VGe2 (vanadium digermanide) (space group Pnma, orthorhombic) by r2SCAN => volume 15.2 Å³ per atom
PbSb2O6 (lead metaantimonate) (space group P-31m, trigonal), biaxially strained by -4.5% in the (0001) plane by MACE-MPA-0 (machine-learned potential) => energy relative to the unstrained cell 50.68 meV/atom, mean in-plane stress, positive in tension -12.28 GPa
Nb3WPt8 (space group Immm, orthorhombic) by AM05 => density of states within about 0.4 eV of the Fermi level 0.518 states/eV per atom
Au2SnBi (space group Pmma) by optPBE-vdW (remark: doubtful) => density of states within about 0.4 eV of the Fermi level 0.406 states/eV per atom
Ti2NiLi5 (space group I4/mmm, tetragonal) by HSE06 => volume 15.3 Å³ per atom
As2S3 (arsenic trisulfide) (space group P-1, triclinic), biaxially strained by -1% in the (001) plane by r²SCAN+D3(BJ) => hole mass (harmonic mean over directions) 1.318 m_e, energy relative to the unstrained cell 1.049 meV/atom, mean in-plane stress, positive in tension -0.636 GPa
Bi2LaInO6 (space group R3, rhombohedral) by HSE06+BSE (remark: doubtful) => binding energy of the lowest direct exciton 0.394 eV, energy of the lowest bright exciton 3.932 eV, onset of strong absorption (10 per μm) 3.796 eV, reflectance at 589 nm 18.34 %, refractive index at 589 nm 2.498
RuCuP (space group F-43m, cubic) by PET-OMat-S (machine-learned potential) (remark: without LO-TO splitting) => highest zone-center phonon frequency 343 cm⁻¹
LiGaSnSe4 (space group Aem2, orthorhombic) by PBEsol (remark: doubtful) => hole mass (harmonic mean over directions) 0.773 m_e
CoPt12Rh3 (space group P4/mmm, tetragonal) by SOGGA (remark: doubtful: it includes the strain energy of another functional's geometry) => formation energy -0.02 eV per atom
ordered ScGa2Al0.5In0.5O6 (space group C2, monoclinic), under uniaxial strain of -1% in the [100] direction by PET-OMat-S (machine-learned potential) => volume 11.7 Å³ per atom
Si2S3 (space group R-3, rhombohedral) by OFR2 => computed band gap 0.68 eV
TeSeO4 (space group Ima2), -4.5% biaxial strain in the (100) plane by PET-OMAD-S (machine-learned potential) => volume 14.2 Å³ per atom [experiment: unstrained TeSeO4 (P1): volume = 15.14 Å³/atom (diffraction)]
BeZn4Se4Te (space group R3m) by r2SCAN => volume 22.7 Å³ per atom
CoAu6Al (space group P4/mmm) by PBEsol+DMFT (remark: not the ground state) => largest lasting moment of a d shell in the paramagnet 1.884 μB, largest instantaneous moment of a d shell 1.964 μB
Mg4Rh2NiAu (space group R-3m) by PBEsol => density of states within about 0.2 eV of the Fermi level 0.235 states/eV per atom